Simulation summary

[r²SCAN] orthorhombic Cd₂InPN₄ (Pmn2₁) (remark: without LO-TO splitting): maximum zone-center phonon frequency (no LO-TO splitting) = 903 cm⁻¹
[PBEsol] orthorhombic CsK₃Cl₄ (Cmmm), +1.5% biaxial strain in the (010) plane (remark: without LO-TO splitting): maximum zone-center phonon frequency (no LO-TO splitting) = 154 cm⁻¹
[r²SCAN] tetragonal manganese distannide (P4/mmm) (remark: not the ground state; without LO-TO splitting): maximum zone-center phonon frequency (no LO-TO splitting) = 194 cm⁻¹
[PBEsol] hexagonal lithium chloride (P6₃/mmc) (remark: without LO-TO splitting): maximum zone-center phonon frequency (no LO-TO splitting) = 316 cm⁻¹; vs expt.: LiCl (Fm-3m): highest zone-centre phonon 201 cm⁻¹ (film, far-infrared transmission)
[BEEF-vdW] hexagonal HfZrAl (P6₃/mmc) (remark: without LO-TO splitting): maximum zone-center phonon frequency (no LO-TO splitting) = 296 cm⁻¹
[rVV10] trigonal Ta₂WMoSe₈ (P3m1) (remark: without LO-TO splitting): maximum zone-center phonon frequency (no LO-TO splitting) = 319 cm⁻¹
[HSE06] Mn2IrIn (F-43m) (remark: not the ground state; without LO-TO splitting): maximum zone-center phonon frequency (no LO-TO splitting) = 228 cm⁻¹
[PBEsol] tetragonal V₂Co₃ (I4/mmm) (remark: without LO-TO splitting): maximum zone-center phonon frequency (no LO-TO splitting) = 304 cm⁻¹
[HSE06+D3] rhombohedral Ga₂PbBr₆ (R3), -4.5% biaxial strain in the (0001) plane, other dimensions held (remark: without LO-TO splitting): maximum zone-center phonon frequency (no LO-TO splitting) = 314 cm⁻¹
[Hartree-Fock+SOC] tetragonal lithium tetraiodoaluminate (I4̄), -0.5% biaxial strain in the (100) plane (remark: without LO-TO splitting): maximum zone-center phonon frequency (no LO-TO splitting) = 338 cm⁻¹
[PBEsol] HP-clinoenstatite magnesium metasilicate, -0.75% biaxial strain in the (001) plane (remark: without LO-TO splitting): maximum zone-center phonon frequency (no LO-TO splitting) = 1054 cm⁻¹; vs expt.: unstrained MgSiO3 (R-3): highest zone-centre phonon 802 cm⁻¹ (powder, 293 K, Raman spectroscopy)
[PBEsol] tetragonal CuNi₄AlP (P4/mmm) (remark: without LO-TO splitting): maximum zone-center phonon frequency (no LO-TO splitting) = 397 cm⁻¹
[PBEsol] tetragonal CoAlGe (P4/nmm), +2% biaxial strain in the (110) plane, other dimensions held (remark: without LO-TO splitting): maximum zone-center phonon frequency (no LO-TO splitting) = 328 cm⁻¹
[PET-OMat-S (machine-learned potential)] zinc-blende beryllium sulphide, +1% uniaxial strain along [001] (remark: without LO-TO splitting): maximum zone-center phonon frequency (no LO-TO splitting) = 553 cm⁻¹
[r²SCAN] BiSbIn2O6 (Pmn21) (remark: without LO-TO splitting): maximum zone-center phonon frequency (no LO-TO splitting) = 571 cm⁻¹
[r²SCAN] trigonal LuMn₂Sb₂ (P3̄m1) (remark: without LO-TO splitting): maximum zone-center phonon frequency (no LO-TO splitting) = 194 cm⁻¹